We ran LDA on Na (P63/mmc) and found that its volume is 33.4 Å³ per atom. In experiments on it, the volume is 37.81 Å³/atom (5 K, diffraction).
When Ge2ZrTiO8 (C222) is calculated with HSE06, the calculated band gap is 4.54 eV.
When Ge3Si3N8 (C2) is calculated with PBEsol, the lattice constant a is 9.365 Å, the lattice constant b is 6.638 Å and the lattice constant c is 6.576 Å.
When a neutral aluminum-on-phosphorus antisite defect in Al4AsP3 (P-43m) (32-atom cell, μ_i = μ_i(pure element)) is calculated with PBE (remark: doubtful: it includes the strain energy of another functional's geometry), the formation energy is 4.21 eV.